TiNi2Pb [Fm-3m] by DFT (r2SCAN) (remark: without LO-TO splitting) => top zone-centre optical mode 191 cm-1
CsHgBiF6 [P3] by SevenNet-l3i5 (machine-learned potential) (remark: without LO-TO splitting) => top zone-centre optical mode 373 cm-1
In1 Se1 [C2/m, no. 12], +1.5% biaxial strain in the (100) plane, other dimensions held by rVV10 (remark: doubtful: it relaxed to a cell whose proportions differ from the given one's by over 8%; without LO-TO splitting) => top zone-centre optical mode 197 cm-1; vs experiment: unstrained In1 Se1 (gamma (layered), R3m): highest zone-centre phonon 227 cm⁻¹ (Raman)
Al4 As3 In1 N1 P1 [Cm, no. 8], on the lattice of Al4GaNPAs3 by PET-MAD-S 1.6 (machine-learned potential) (remark: without LO-TO splitting) => top zone-centre optical mode 711 cm-1
Mg2 Pb4 S3 Se3 [Cm, no. 8] by MACE-MPA-0 (machine-learned potential) (remark: without LO-TO splitting) => top zone-centre optical mode 277 cm-1
ordered Sn0.5Ge0.5O2 [P2_12_12, no. 18] by DFT (r2SCAN) (remark: without LO-TO splitting) => top zone-centre optical mode 775 cm-1
N1 Sc1 Zr1 [P-6m2, no. 187], +0.75% biaxial strain in the (11-20) plane by hybrid DFT (HSE06) (remark: without LO-TO splitting) => top zone-centre optical mode 558 cm-1
B2NP [Pmn21], -0.75% uniaxial strain along [010] by DFT-PBEsol (remark: without LO-TO splitting) => top zone-centre optical mode 1009 cm-1
Ba1 Se3 Zr1 [Cmmm, no. 65], on the lattice of BaZrS3 by DFT (r2SCAN) (remark: without LO-TO splitting) => top zone-centre optical mode 297 cm-1
ordered Mg0.5Zn0.5S [Pna2_1, no. 33] by DFT (r2SCAN) (remark: without LO-TO splitting) => top zone-centre optical mode 363 cm-1
Ba1 Br1 S1 [Immm, no. 71] by DFT-PBEsol (remark: without LO-TO splitting) => top zone-centre optical mode 488 cm-1
TaCo2B2 [I4/mmm], -1.5% biaxial strain in the (110) plane by DFT-PBEsol (remark: without LO-TO splitting) => top zone-centre optical mode 720 cm-1
Ca3 Ga1 O1 [Pm-3m, no. 221], +1.6% biaxial strain in the (001) plane, other dimensions held by MACE-MPA-0 (machine-learned potential) (remark: without LO-TO splitting) => top zone-centre optical mode 265 cm-1
ordered In0.2Al0.8N [I-4m2, no. 119] by DFT (r2SCAN) (remark: without LO-TO splitting) => top zone-centre optical mode 828 cm-1
ordered InAs0.25Sb0.75 [Pmm2, no. 25] by PET-OMat-S (machine-learned potential) (remark: without LO-TO splitting) => top zone-centre optical mode 190 cm-1
Pt1 S6 Sn1 Zr1 [P3m1, no. 156], +2.25% shear strain between [1-100] and [0001] by rVV10 (remark: without LO-TO splitting) => top zone-centre optical mode 339 cm-1